Calculated properties

PBEsol run on Si3C (space group P-3m1), point defect C_Si⁰ (next to 3 C), supercell of 32 atoms finished: density of electronic states g(E) within roughly 0.4 eV on either side of the Fermi level = 0.217 states/eV per atom
PET-MAD-S 1.6 (machine-learned potential) run on MgPt4PdSb (space group P4/mmm), point defect V_Mg⁰, pure-element reservoirs, 28-atom supercell finished: ΔEf = 3.65 eV
PBEsol run on Mg2PtGaO6 (space group R3), neutral O vacancy (site 2 of 2), 40-atom cell finished: density of electronic states g(E) within roughly 0.4 eV on either side of the Fermi level = 0.397 states/eV per atom
BEEF-vdW run on Sc5IrPt4 (space group P4/mmm), point defect V_Pt⁰ (14-fold site), pure-element reservoirs, 40-atom supercell (remark: doubtful: it includes the strain energy of another functional's geometry) finished: ΔEf = 2.43 eV
PBEsol+D3(BJ) run on Ga3B4P7 (space group I-4m2) finished: calculated widest DOS gap near the Fermi level EF = 0.348 eV, calculated energy separation between the highest filled and lowest empty states = 0.348 eV
HSE06 run on magnesium metaniobate (space group P21/c), point defect V_O⁰ (site 3 of 3), supercell of 36 atoms finished: calculated widest DOS gap near the Fermi level EF = 3.854 eV, calculated energy separation between the highest filled and lowest empty states = 0.000 eV; vs observed: undoped MgNb2O6 (Pbcn): optical gap = 4.2 eV (single crystal, 15 K, optical absorption edge)
LDA run on AsS2 (space group P21), point defect Pd_S (site 8 of 8), site fraction 1/16 finished: calculated widest DOS gap near the Fermi level EF = 0.874 eV, calculated energy separation between the highest filled and lowest empty states = 0.874 eV
HSE06 run on Co4PdNi(1 1 0) (space group Amm2), film 5.4 angstroms in thickness finished: calculated band gap = 0.00 eV
revTPSS run on TlHfS2Cl (space group P21/m), (100) surface, 16.0 Å film (remark: doubtful: it includes the strain energy of another functional's geometry) finished: surface energy per unit area = 0.13 J/m2
vdW-DF2 run on CsC(0 1 0) (space group Pnma), film 9.8 angstroms in thickness (remark: doubtful: the cells may differ in a second way, such as a distortion that only some of them made, so their differences needn't come from the stated change) finished: VBM depth below vacuum = 3.26 eV
HSE06 run on wolframite-type MgWO4 (space group P2/c), As substituting for O (next to 1 W), 1 in 16 finished: substitutional energy = 7.17 eV
HISS run on Na2H2Ni3P2O10 (space group P-1) finished: calculated widest DOS gap near the Fermi level EF = 6.212 eV, calculated energy separation between the highest filled and lowest empty states = 6.212 eV, maximum local spin moment = 1.766 μ_B
HISS run on NbV5W4(1 1 0) (space group P4/mmm), film 8.6 angstroms in thickness finished: work function Φ = 4.96 eV
TASK run on ordered Hf0.5Ti0.5As0.5P0.5 (space group P-6m2), point defect Si_As (next to 6 Hf), 25% Si doping finished: density of electronic states g(E) within roughly 0.4 eV on either side of the Fermi level = 0.386 states/eV per atom
PBEsol run on ZrNiCuAl (space group F-43m), point defect Pb_Al, site fraction 1/8 finished: density of electronic states g(E) within roughly 0.4 eV on either side of the Fermi level = 0.420 states/eV per atom
r2SCAN run on Ba5Nb4O15 (space group P-3m1), Se substituting for O (site 3 of 3), 1 in 15 finished: a-axis lattice constant = 6.084 Å, c lattice constant = 12.11 Å, average distance from the impurity site to its closest neighbour = 2.553 Å, relative change in mean atomic volume = 8.606 %